CaCuSbTe3 (P21/m, No. 11) was studied in SG4, where its average volume per atom equals 27.9 Å³/atom. Within MACE-MPA-0 (machine-learned potential), YTi2Al4 (I4/mmm, No. 139) is found to have an average volume per atom of 18.2 Å³/atom. Within r2SCAN, Sr2BiSbO2S3 (P-1, No. 2) (P-1 ordering, 80% unlike pairs) is found to have an average volume per atom of 22.5 Å³/atom. AuGaS2 (I-42d, No. 122) was studied in LDA, where its average volume per atom equals 20.5 Å³/atom. Within r2SCAN+D3(BJ), C8H6Se2 (P21/c, No. 14) (P = 3 GPa) is found to have an average volume per atom of 10.3 Å³/atom. Within rVV10, Ni3Nb2S8 (P-3m1, No. 164) (remark: not the ground state) is found to have an average volume per atom of 20.1 Å³/atom. Mn3Si2Te6 (P-31c, No. 163) was studied in PBEsol (remark: not the ground state), where its average volume per atom equals 25.0 Å³/atom. Within PET-OMat-S (machine-learned potential), CoPd2Ni6 (C2/m, No. 12) is found to have an average volume per atom of 11.9 Å³/atom. CS2 (R-3m, No. 166) was studied in HSE06+D3, where its average volume per atom equals 30.2 Å³/atom. Within LC-ωPBE+SOC, Sr2AuP (R3m) is found to have an average volume per atom of 32.4 Å³/atom. Within r2SCAN, TaRu (Imma, No. 74) is found to have an average volume per atom of 15.9 Å³/atom. Experiment gives TaRu (P4/mmm) a volume of 15.37 Å³/atom (diffraction). PtHgF6 (R-3) was studied in PBEsol, where its average volume per atom equals 14.2 Å³/atom. Within r2SCAN, La2YAlO6 (R-3, No. 148) is found to have an average volume per atom of 13.0 Å³/atom. Within LDA, CeIrCoSi2 (I-4m2, No. 119) is found to have an average volume per atom of 15.4 Å³/atom. Pd3In (Pm-3m) was studied in vdW-DF3-opt1, where its average volume per atom equals 15.8 Å³/atom. Within r2SCAN, Ti2Sb2TeSe (Imm2, No. 44) (P = 1.5 GPa) is found to have an average volume per atom of 21.9 Å³/atom. Mg6SSeTe4 (P3m1, No. 156) was studied in SevenNet-l3i5+D3(BJ) (machine-learned potential), where its average volume per atom equals 29.7 Å³/atom. WReTe4 (Pmmn) was studied in r2SCAN+rVV10, where its average volume per atom equals 26.2 Å³/atom. Within GFN1-xTB (tight binding), TiPt8 (I4/mmm, No. 139) is found to have an average volume per atom of 16.8 Å³/atom. As measured, TiPt8 (I4/mmm) has a volume of 14.96 Å³/atom (diffraction). Rh4CuAl5 (P4/mmm, No. 123) (biaxially strained by +2.4% in the (001) plane) was studied in PET-OMat-S (machine-learned potential), where its average volume per atom equals 13.7 Å³/atom. C5H10N2O6 (P21, No. 4) was studied in HSE06+D3(BJ), where its average volume per atom equals 9.1 Å³/atom. Experimentally, C5H10N2O6 (P21) has a volume of 9.01 Å³/atom (80 K, diffraction). Y4Hf3Ti3O18 (Cm, No. 8) was studied in MACE-MPA-0 (machine-learned potential), where its average volume per atom equals 13.3 Å³/atom. InSc2Al4N7 (R3m, No. 160) (biaxially strained by +1% in the (0001) plane) was studied in PBEsol, where its average volume per atom equals 12.4 Å³/atom. BaSeCl (Immm, No. 71) was studied in PET-MAD-S 1.6 (machine-learned potential), where its average volume per atom equals 34.0 Å³/atom.